{"compound": "HfNiGa", "space_group": "P-62m", "system": "+3% biaxial strain in the (0001) plane, other dimensions held", "method": "MVS", "N(E) within ~0.2 eV of E_F [states/eV per atom]": 0.280}
{"compound": "CuSi2", "space_group": "Fm-3m", "method": "SCAN", "N(E) within ~0.2 eV of E_F [states/eV per atom]": 0.349, "average band velocity magnitude at E_F [10⁵ m/s]": 11.07}
{"compound": "Bi4In2CuAu", "space_group": "P3m1", "method": "DFT (LDA)", "remark": "doubtful", "N(E) within ~0.2 eV of E_F [states/eV per atom]": 0.489}
{"compound": "WRu4", "space_group": "I4/m", "method": "WC", "N(E) within ~0.2 eV of E_F [states/eV per atom]": 1.035}
{"compound": "ordered Mo0.5W0.5C", "space_group": "P-6m2", "system": "at the lattice parameters of NbMoC2", "method": "hybrid DFT (HSE06)", "N(E) within ~0.2 eV of E_F [states/eV per atom]": 0.142, "G_H [GPa]": 256.1, "E_VRH [GPa]": 610.6, "C11 [GPa]": 603.6, "C12 [GPa]": 186.6, "C13 [GPa]": 133.1}
{"compound": "In3As2Sb", "space_group": "P-3m1", "system": "ε_[0001] = -2.4%, uniaxial", "method": "DFT (r2SCAN)", "N(E) within ~0.2 eV of E_F [states/eV per atom]": 0.446, "strain-induced change in total energy [meV per atom]": 2.953, "uniaxial tensile stress (negative in compression) [GPa]": -1.371}
{"compound": "L12 Fe3Ga", "space_group": "Pm-3m", "method": "WC", "N(E) within ~0.2 eV of E_F [states/eV per atom]": 0.586, "average band velocity magnitude at E_F [10⁵ m/s]": 2.541, "spin polarisation in the vicinity of the Fermi level [%]": 2.61, "max. atomic spin moment m_s [Bohr magnetons]": 2.256, "magnetocrystalline anisotropy K per atom (K > 0 for an easy axis) [meV per atom]": 0.000, "uniaxial magnetocrystalline anisotropy constant K_u (positive for easy axis) [MJ/m³]": 0.000, "measured": "Fe3Ga (Fm-3m): ordered moment 2.5 μB (for Fe)"}
{"compound": "Re3Ru", "space_group": "Imm2", "system": "-3.6% uniaxial strain along [001]", "method": "LAK", "N(E) within ~0.2 eV of E_F [states/eV per atom]": 0.690, "average band velocity magnitude at E_F [10⁵ m/s]": 4.987}